Computed values

- tetragonal B₂PSb (P-4m2, tetragonal): PET-MAD-S 1.6 (machine-learned potential) isotropic average of the lattice thermal conductivity tensor at room temperature 193.3 W/m-K, κph(300 K) perpendicular to the c axis 209.7 W/m-K, κL along the c axis at room temperature 160.4 W/m-K, average lattice thermal conductivity of the isotopically pure crystal at room temperature 256.1 W/m-K
- monoclinic HfSn₂SiO₈ (C2/m, monoclinic): r²SCAN (remark: doubtful) isotropic average of the lattice thermal conductivity tensor at room temperature 9.818 W/m-K, average lattice thermal conductivity of the isotopically pure crystal at room temperature 9.930 W/m-K
- BeO (I4/m), +3% biaxial strain in the (001) plane: PET-MAD-S 1.6+D3(BJ) (machine-learned potential) isotropic average of the lattice thermal conductivity tensor at room temperature 76.38 W/m-K, κph(300 K) perpendicular to the c axis 61.72 W/m-K, κL along the c axis at room temperature 105.7 W/m-K, average lattice thermal conductivity of the isotopically pure crystal at room temperature 76.57 W/m-K [measured: unstrained BeO (P63mc): thermal conductivity 2.1 W/(cm K) (ceramic, 98% BeO), thermal conductivity 2.2 W/(cm K) (ceramic, 99.5% BeO); unstrained BeO (bromellite, P63mc): thermal conductivity 370 W/(m K) (in the basal plane)]
- LiZnP (F-43m): PET-MAD-S 1.6 (machine-learned potential) isotropic average of the lattice thermal conductivity tensor at room temperature 9.517 W/m-K, average lattice thermal conductivity of the isotopically pure crystal at room temperature 9.798 W/m-K
- orthorhombic InLaSe₂ (Pmn2₁, orthorhombic): r²SCAN (remark: doubtful) isotropic average of the lattice thermal conductivity tensor at room temperature 1.192 W/m-K, average lattice thermal conductivity of the isotopically pure crystal at room temperature 1.195 W/m-K
- trigonal Ge₇Sn₉ (P3m1, trigonal): r²SCAN (remark: doubtful; metallic, and in good metals electrons carry most of the heat; the lattice part leaves out scattering by electrons, so may be too high) isotropic average of the lattice thermal conductivity tensor at room temperature 16.13 W/m-K, κph(300 K) perpendicular to the c axis 18.33 W/m-K, average lattice thermal conductivity of the isotopically pure crystal at room temperature 17.18 W/m-K
- rhombohedral MgCN₂ (R-3m, rhombohedral): PET-OMat-S (machine-learned potential) isotropic average of the lattice thermal conductivity tensor at room temperature 17.03 W/m-K, κph(300 K) perpendicular to the c axis 15.75 W/m-K, κL along the c axis at room temperature 19.60 W/m-K, average lattice thermal conductivity of the isotopically pure crystal at room temperature 17.52 W/m-K
- trigonal Ca₃SSe₂ (P-3m1, trigonal), P = 0.5 GPa: PET-OMat-S+D3(BJ) (machine-learned potential) isotropic average of the lattice thermal conductivity tensor at room temperature 9.363 W/m-K, κph(300 K) perpendicular to the c axis 9.786 W/m-K, κL along the c axis at room temperature 8.516 W/m-K, average lattice thermal conductivity of the isotopically pure crystal at room temperature 9.896 W/m-K
- tetragonal BiGa₂AgSe₂ (I-4m2, tetragonal): r²SCAN (remark: metallic, and in good metals electrons carry most of the heat; the lattice part leaves out scattering by electrons, so may be too high) isotropic average of the lattice thermal conductivity tensor at room temperature 1.692 W/m-K, κph(300 K) perpendicular to the c axis 2.064 W/m-K, average lattice thermal conductivity of the isotopically pure crystal at room temperature 1.702 W/m-K
- hexagonal ZnTe (P6₃mc, hexagonal): GGA-PBEsol isotropic average of the lattice thermal conductivity tensor at room temperature 17.54 W/m-K, κph(300 K) perpendicular to the c axis 17.37 W/m-K, κL along the c axis at room temperature 17.88 W/m-K, average lattice thermal conductivity of the isotopically pure crystal at room temperature 18.18 W/m-K [measured: ZnTe (F-43m): thermal conductivity 18 W/(m K) (300 K), thermal conductivity 0.18 W/(cm K) (300 K, lattice part)]
- wurtzite CdSe (P6₃mc, hexagonal): GGA-PBEsol isotropic average of the lattice thermal conductivity tensor at room temperature 7.949 W/m-K, κph(300 K) perpendicular to the c axis 7.806 W/m-K, κL along the c axis at room temperature 8.233 W/m-K, average lattice thermal conductivity of the isotopically pure crystal at room temperature 8.165 W/m-K [measured: thermal conductivity 6.2 W/(m K) (wurtzite, single crystal), thermal conductivity 6.2 W/(m K) (hexagonal, point group 6mm, single crystal, in the basal plane, 293 K), thermal conductivity 6.9 W/(m K) (hexagonal, single crystal, along c)]
- MgTe (F-43m): PET-OMAD-S (machine-learned potential) isotropic average of the lattice thermal conductivity tensor at room temperature 9.602 W/m-K, average lattice thermal conductivity of the isotopically pure crystal at room temperature 9.897 W/m-K
- CsCu3O2 (P-3m1): PET-MAD-S 1.6+D3(BJ) (machine-learned potential) isotropic average of the lattice thermal conductivity tensor at room temperature 1.572 W/m-K, κph(300 K) perpendicular to the c axis 1.939 W/m-K, κL along the c axis at room temperature 0.838 W/m-K, average lattice thermal conductivity of the isotopically pure crystal at room temperature 1.582 W/m-K
- rock-salt BaTe (Fm-3m), at 0.5 GPa: GGA-PBEsol isotropic average of the lattice thermal conductivity tensor at room temperature 8.899 W/m-K, average lattice thermal conductivity of the isotopically pure crystal at room temperature 9.150 W/m-K
- NaMgP (P4/nmm): PET-OMat-S (machine-learned potential) isotropic average of the lattice thermal conductivity tensor at room temperature 2.060 W/m-K, κph(300 K) perpendicular to the c axis 2.423 W/m-K, κL along the c axis at room temperature 1.333 W/m-K, average lattice thermal conductivity of the isotopically pure crystal at room temperature 2.082 W/m-K
- emplectite (BiCuS₂), P = 1.5 GPa: PET-MAD-S 1.6 (machine-learned potential) isotropic average of the lattice thermal conductivity tensor at room temperature 2.535 W/m-K, average lattice thermal conductivity of the isotopically pure crystal at room temperature 2.540 W/m-K [measured: BiCuS2 (Pnma) at ambient pressure: thermal conductivity 0.5 W/(m K) (300 K)]
- tetragonal HgCdTe₂ (I-42d, tetragonal): GGA-PBEsol (remark: doubtful: two programs disagree under PBEsol) isotropic average of the lattice thermal conductivity tensor at room temperature 1.783 W/m-K, κph(300 K) perpendicular to the c axis 1.831 W/m-K, average lattice thermal conductivity of the isotopically pure crystal at room temperature 1.789 W/m-K
- orthorhombic ZnCd₃S₄ (Amm2, orthorhombic): PET-OMat-S (machine-learned potential) isotropic average of the lattice thermal conductivity tensor at room temperature 8.988 W/m-K, average lattice thermal conductivity of the isotopically pure crystal at room temperature 9.367 W/m-K
- cubic TiZn₂O₄ (Fd-3m, cubic): PET-MAD-S 1.6 (machine-learned potential) isotropic average of the lattice thermal conductivity tensor at room temperature 8.639 W/m-K, average lattice thermal conductivity of the isotopically pure crystal at room temperature 8.756 W/m-K
- hexagonal MoMgN₂ (P6₃/mmc, hexagonal): PET-MAD-S 1.6 (machine-learned potential) isotropic average of the lattice thermal conductivity tensor at room temperature 47.63 W/m-K, κph(300 K) perpendicular to the c axis 57.83 W/m-K, κL along the c axis at room temperature 27.22 W/m-K, average lattice thermal conductivity of the isotopically pure crystal at room temperature 59.51 W/m-K
- orthorhombic ZrHfO₄ (Cmmm, orthorhombic), under biaxial strain of +1% in the (100) plane: PET-MAD-S 1.6 (machine-learned potential) isotropic average of the lattice thermal conductivity tensor at room temperature 16.22 W/m-K, average lattice thermal conductivity of the isotopically pure crystal at room temperature 16.35 W/m-K
- trigonal Mg₆Ca₂SrN₆ (P-31m, trigonal): r²SCAN isotropic average of the lattice thermal conductivity tensor at room temperature 9.681 W/m-K, κph(300 K) perpendicular to the c axis 10.37 W/m-K, κL along the c axis at room temperature 8.305 W/m-K, average lattice thermal conductivity of the isotopically pure crystal at room temperature 9.834 W/m-K
- tetragonal Si₃GeSn₂ (I-4m2, tetragonal): r²SCAN (remark: doubtful: two programs disagree under PBEsol) isotropic average of the lattice thermal conductivity tensor at room temperature 53.43 W/m-K, κph(300 K) perpendicular to the c axis 58.44 W/m-K, average lattice thermal conductivity of the isotopically pure crystal at room temperature 69.89 W/m-K
- trigonal Mg₂STe (P3m1, trigonal), P = 2 GPa: PET-OMAD-S (machine-learned potential) isotropic average of the lattice thermal conductivity tensor at room temperature 5.696 W/m-K, κph(300 K) perpendicular to the c axis 6.178 W/m-K, κL along the c axis at room temperature 4.731 W/m-K, average lattice thermal conductivity of the isotopically pure crystal at room temperature 5.813 W/m-K